At the vdW-DF level, a (110) film of Ru2Co2NiSi10 (about 9 Å thick (on the ordered crystal's own axes), with W for the outermost Co) shows a calculated band gap of 0.00 eV.
According to N12-SX, CaLaAgSe3 in P21/m has a calculated band gap of 1.58 eV.
According to HSE, Al₄Se₃STe₂ in Cm has a calculated band gap of 3.34 eV.
According to HISS, the (100) surface of Mg₂Zn₃S₅ in Imm2 (slab thickness = 3.9 Å) has a calculated band gap of 4.71 eV.
At the WC level, the (110) surface of Zr₂AuAg in P4/mmm (slab thickness = 6.5 Å) shows a calculated band gap of 0.00 eV.
At the r2SCAN+rVV10 level, the (110) surface of CoNiCu₃ in I4mm (slab thickness = 3.5 Å) shows a calculated band gap of 0.00 eV.
At the GGA-PBEsol level, the (001) surface of Ti₃Cr₂N₅ in Immm (slab thickness = 14.6 Å) shows a calculated band gap of 0.00 eV.
According to GGA-PBEsol, a (100) surface slab of Sc₂Au₂Zn₃ (ca. 9 Å thick, in the ordered crystal's own setting, outermost Au sites occupied by Cu) has a calculated band gap of 0.00 eV.
According to HSE, the (110) surface of Au₅Zn₄Al in P4/mmm (slab thickness = 6.7 Å) has a calculated band gap of 0.00 eV.
At the mBEEF level, Pd₂AgGa in P4/mmm shows a calculated band gap of 0.00 eV.
At the HSE level, the (100) surface of β-zirconium monosilicide (slab thickness = 11.2 Å) shows a calculated band gap of 0.00 eV. In the lab, bulk ZrSi (B27, Pnma) shows a band gap of 0 eV (metallic, no gap).
According to GGA-PBEsol, the (100) surface of plutonium oxyfluoride in P4/nmm (slab thickness = 9.8 Å) (remark: doubtful) has a calculated band gap of 0.00 eV.
At the HSE level, InAl₂N₃ in Pmn2₁ shows a calculated band gap of 2.53 eV.
According to HSE, a (110) surface slab of Ba₃Ca (approximately 14 Å thick, with Sr on the outermost Ba sites) has a calculated band gap of 0.00 eV.
According to r²SCAN, the (001) surface of BiTeS in C2/m (slab thickness = 22.5 Å) has a calculated band gap of 0.28 eV.
According to HSEsol, the (101̄0) surface of Cd₅ZnTe₆ in P31m (slab thickness = 6.8 Å) has a calculated band gap of 2.52 eV.
At the HSE level, a (010) surface slab of FrLi₂As (ca. 14 Å thick, in the ordered crystal's own setting, outermost Li sites occupied by Ag) shows a calculated band gap of 1.05 eV.
According to GGA-PBEsol, HfZr₅Ru₄ in P4/mmm has a calculated band gap of 0.00 eV.
At the r²SCAN level, the (001) surface of silver nitrate in P2₁2₁2 (slab thickness = 15.3 Å) shows a calculated band gap of 2.47 eV.
According to PBEsol+D3(BJ), a sheet of Ga4SeS3 in C2/m (2 layers) has a calculated band gap of 1.85 eV.
At the HSEsol level, a 2D form of In₂S₂Se in R3̄m (2L) (remark: doubtful: the cells may differ in a second way, such as a distortion that only some of them made, so their differences needn't come from the stated change) shows a calculated band gap of 1.62 eV.
At the GGA-PBEsol level, the (110) surface of DyPtSb in F4̄3m (slab thickness = 4.6 Å) shows a calculated band gap of 0.00 eV.
At the HSE level, YIr₂O₆ in P3̄1m (remark: not the ground state) shows a calculated band gap of 0.36 eV.
According to GGA-PBEsol, Sc₆Bi₃SbTe₂ in C2 has a calculated band gap of 0.00 eV.
At the HSE level, the (100) surface of In₂AsSb in P4/nmm (slab thickness = 11.3 Å) shows a calculated band gap of 0.00 eV. Experiment gives InAs0.50Sb0.50 (alloy, zinc blende, F-43m) a band gap of 0.11 eV (film, 5 K, magneto-infrared transmission).
At the GGA-PBEsol level, the (100) surface of Pb₂Cd₂SnSe₅ in R3̄m (slab thickness = 10.7 Å) (remark: doubtful: the gap is so narrow that the bands may be crossed or inverted) shows a calculated band gap of 0.06 eV.
At the HSEsol level, the (010) surface of orthorhombic silver indium selenide (slab thickness = 12.8 Å) shows a calculated band gap of 1.62 eV. In experiments on bulk AgInSe2 (chalcopyrite, I-42d), the band gap is 1.2 eV (direct).
At the HISS level, the (110) surface of V₂MoAu in P4/mmm (slab thickness = 6.6 Å) shows a calculated band gap of 0.00 eV.
At the r2SCAN+rVV10 level, the (112̄0) surface of Sr₂NiCu₃Si₂ in P3m1 (slab thickness = 10.2 Å) shows a calculated band gap of 0.00 eV.
At the GGA-PBEsol level, the (111) surface of dimagnesium carbide in Fm3̄m (slab thickness = 12.5 Å) shows a calculated band gap of 0.74 eV.
According to PBEsol+DMFT, CoAl₂ in Fm3̄m has a calculated band gap of 0.00 eV.
According to HISS, the (110) surface of Cs2NaFeCl6 double perovskite in Fm-3m (7.3 Å film) has a calculated band gap of 4.04 eV. Experimentally, bulk Cs2NaFeCl6 (Fm-3m) has a band gap of 2.07 eV.